[HSEsol] ordered Ga0.4Al0.6N (C2/m, No. 12), (010)-oriented surface, d_slab = 8.2 Å: computed band gap = 3.3 eV [experiment: Ga0.4Al0.6N (alloy, P63mc): band gap = 5.0 eV (film, 10 K, band-edge photoluminescence peak)]